Calculated properties

Formula & Space group & System & Theory & Calculated VBM–CBM gap [eV] & lab value \\
\hline
CaTi2O5 & P-1 & - & DFT-PBEsol & 2.92 & - \\
InBiF₆ & R-3, no. 148 & - & DFT-HSE06 & 5.58 & - \\
Ga3As2Sb & P31m & (10-10) surface, 12.3 Å film & HISS & 1.66 & - \\
NiCuCa₂Si₄ & Imm2, no. 44 & - & HISS & 0.00 & - \\
MoSSe & Pnnm & sheet, 3 layers & HSE06+D3 & 1.73 & MoSSe (Janus 1H monolayer, P3m1): optical gap 1.75 eV (monolayer, 77 K, photoluminescence) \\
SrBa₂SeO₆(110) slab & Fm-3m, no. 225 & film thickness 11.8 Å & DFT-HSE06 & 3.17 & - \\
Al₃Ga₂Mg₂(100) slab & C2/m, no. 12 & film thickness 9.4 Å & DFT-PBEsol & 0.00 & - \\
Ir & P63/mmc & (0001) surface, 4.4 Å film & DFT-HSE06 & 0.00 & bulk Ir (phase not stated): band gap 0 eV (metallic, no gap) \\
NiCoFe(001) slab & Pnma, no. 62 & film thickness 14.9 Å & HISS & 0.00 & - \\
HfSi₂ & - & slab model of the (0001) surface, thickness ~11 Å, Nb replacing the outermost Hf atoms & DFT-r2SCAN & 0.00 & - \\
ordered In₀.₅Ga₀.₅P & P4/mmm, no. 123 & - & MN12-SX & 0.00 & In0.5Ga0.5P (alloy, F-43m): band gap 1.9 eV (295 K) \\
Ti₆ZrGe₄(0001) slab & R-3m, no. 166 & film thickness 14.0 Å & vdW-DF2 & 0.00 & - \\
ZrS₂ & Cmc2₁, no. 36 & - & r2SCAN+D3(BJ) & 1.28 & ZrS2 (P-3m1): band gap 1.82 eV \\
Al₂Ta₄CN & P-3m1, no. 164 & - & HISS & 0.00 & - \\
PbCdAg₂Te₄ & Fmm2, no. 42 & - & DFT-PBEsol & 0.00 & - \\
Cu₃Pd(100) slab & I4/mmm, no. 139 & film thickness 3.7 Å & DFT-PBEsol & 0.00 & bulk Cu3Pd (Fm-3m): band gap 0 eV (a metal, no gap) \\
L21-AlNi₂Ti & - & - & r2SCAN+rVV10 & 0.00 & band gap 0 eV (Heusler, a metal, no gap) \\
YHBrI & P-3m1 & - & HISS+SOC & 4.21 & - \\
Ta3Rh & Pm-3n & - & DFT-PBEsol & 0.00 & band gap 0 eV (A15, a metal, no gap) \\
V4NiGa & Cmmm & (010) surface, 12.4 Å film & DFT-PBEsol & 0.00 & - \\
PdY₃(100) slab & Pnma, no. 62 & film thickness 7.0 Å & DFT-HSE06 & 0.00 & bulk PdY3 (Pnma): band gap 0 eV (metallic, no gap) \\
NiTbSb₂ & P4/nmm, no. 129 & - & DFT-HSE06 & 0.00 & - \\
VAl₂O₅(001) slab & Cmcm, no. 63 & film thickness 9.6 Å & N12 & 0.64 & - \\
In₂Rh & - & slab model of the (10-10) surface, thickness ~13 Å, Mg replacing the outermost In atoms & HSE12s & 0.00 & - \\